DFT results

r²SCAN predicts that a (100) slab of MgAs2O4 [P42/mbc] has a surface energy of 0.5 J/m².
MS2 gives In2Pd2La [P21/m] a density of 8.57 g/cm³ and a states at Fermi level of 0.52 per eV per atom.
the study of adsorption in HSE06+D4 (starting from r²SCAN+rVV10's structures) gives a (10-10) slab of Al3Cu2Ba [P6/mmm] an adsorption energy of H by HSE06+D4 of -0.59 eV.
r²SCAN gives β-TaON [P21/c] a formation energy of -2.2 eV per atom.
r²SCAN predicts that a (111) slab of Ga2Cr [P4/mmm] has a surface energy of 1.2 J/m².
r²SCAN gives L21 AlNbRu2 a volume of 15 Å³ per atom. When it is measured, the volume is 14.43 Å³/atom (diffraction).
the study of a defect (r²SCAN, against HSE06's band edges) predicts that Se in an interstitial position in AlSiCN [P3m1] has a defect's formation energy in mid-gap, under the growth that favours it of 8.98 eV and an interstitial's formation energy in mid-gap, from its element of 8.28 eV.
r²SCAN gives Pd3Mn2 [I4/mmm] an elongation of the equilibrium shape of 1, a flatness of the equilibrium shape of 1.16, a mean surface energy of the equilibrium shape of 1.589 J/m², a formation energy of a 5 nm particle of -0.293 eV per atom and a sphericity of the equilibrium shape of 0.94.
r²SCAN predicts that FeCd31O16Te16 [C2] has a formation energy of -0.8 eV per atom.
r²SCAN gives ScTe5 [Cmcm] an energy above competing phases of 53 meV/atom.
r²SCAN+rVV10 gives GaZnAgSe3 [C222] a magnetic moment of 0.0 μB per atom.
r²SCANh gives NbGa16Bi7S32 [I4] a formation energy of -0.7 eV per atom.
HSE06 gives Y2NICl2 [C2/m] a calculated band gap of 2.9 eV.
r²SCANh gives NiCd4Ag7Ge4S16 [P1] a formation energy of -0.5 eV per atom.
RPBE predicts that a (110) slab of L21 AlNbCo2 (slab: large) has an adsorption energy of S by RPBE of -2.74 eV.
HSEsol gives MoCu2O4 [I41/amd] a volume of 15 Å³ per atom.